Calculated properties

[HSE06 hybrid DFT] rhombohedral ordered Hg₀.₂₅Cd₀.₇₅Se₀.₅Te₀.₅ (R3m), (101̄0) biaxial strain, ε = -2%: computed minimum vertical band gap = 0.606 eV, strain energy = 5.836 meV per atom, avg. in-plane stress (+ = tension) = -1.381 GPa
[DFT-LDA] wurtzite cadmium telluride: computed minimum vertical band gap = 0.531 eV [experiment: CdTe (P63mc): band gap = 1.47 eV (film, UV-Vis absorption)]
[r²SCAN-L] monoclinic Cd₃Hg₂ZnTe₆ (Cm), (001) biaxial strain, ε = -3%: computed minimum vertical band gap = 0.453 eV
[WC] tetragonal NaLaSn₂O₆ (P4/mmm): computed minimum vertical band gap = 2.240 eV